Computed values

[DFT (r2SCAN)] MgZr7Al6 (space group P-6m2, hexagonal): V/N = 19.6 Å³/atom
[r2SCAN+rVV10] Sr2CaF6 (space group P3112): V/N = 15.0 Å³/atom
[B3LYP] Sr15Cu32MgO32 (space group C2, monoclinic): V/N = 15.5 Å³/atom
[r2SCAN+rVV10] BiRu2O6 (space group P-31m, trigonal): V/N = 12.6 Å³/atom
[DFT (r2SCAN)] Nb15O37 (space group C2/m, monoclinic): V/N = 14.1 Å³/atom
[DFT (r2SCAN)] PrCuS2 (space group P21/c): V/N = 20.3 Å³/atom; vs experimental value: volume = 20.10 Å³/atom (diffraction)
[DFT (r2SCAN)] ScHf2ZrC2N2 (space group Pmma, orthorhombic): V/N = 12.1 Å³/atom
[DFT (r2SCAN)] GdFeO3-type SRO: V/N = 12.5 Å³/atom; vs experimental value: volume = 12.08 Å³/atom (diffraction)
[DFT (r2SCAN)] Fe17Pt2 (space group I4/mmm, tetragonal): V/N = 12.2 Å³/atom
[r2SCAN+U] CdNiSi2O6 (space group C2/c, monoclinic): V/N = 11.0 Å³/atom
[DFT (r2SCAN)] PtInSn (space group P4/mbm, tetragonal): V/N = 20.6 Å³/atom
[DFT (r2SCAN)] RbBaTaO4 (space group P4/nmm, tetragonal): V/N = 16.3 Å³/atom
[DFT (r2SCAN)] Ni2CuAl (space group Fm-3m, cubic): V/N = 11.3 Å³/atom
[DFT (r2SCAN)] ZrAl (space group P63/mmc, hexagonal): V/N = 19.1 Å³/atom
[DFT (r2SCAN)] ReAu11Bi6Sb12Te6 (space group P-3, trigonal): V/N = 26.4 Å³/atom
[DFT (r2SCAN)] Ba5Sn2O9 (space group C2/m, monoclinic): V/N = 17.1 Å³/atom
[DFT (r2SCAN)] sodium ditungstate (space group P21/c, monoclinic): V/N = 13.5 Å³/atom; vs experimental value: Na2W2O7 (Cmce): volume = 14.36 Å³/atom (diffraction)
[DFT (r2SCAN)] LiMg2Cu3 (space group P63/mmc, hexagonal): V/N = 14.4 Å³/atom
[DFT (PBEsol)] Co21Ge2C6 (space group Fm-3m, cubic): V/N = 9.1 Å³/atom
[r2SCAN+rVV10] ZrSn2S6 (space group P-31m, trigonal): V/N = 23.4 Å³/atom
[r2SCAN+rVV10] CuMg3AlTe5 (space group P3m1): V/N = 26.6 Å³/atom
[r2SCAN+rVV10] BaLa6ThAs7O (space group P4/mmm): V/N = 28.3 Å³/atom
[DFT (r2SCAN)] LaLu5Mg4Ga2HfGe3O24 (space group C2, monoclinic): V/N = 11.9 Å³/atom
[DFT (r2SCAN)] Sr6Mg16Zn7 (space group Fm-3m, cubic): V/N = 24.5 Å³/atom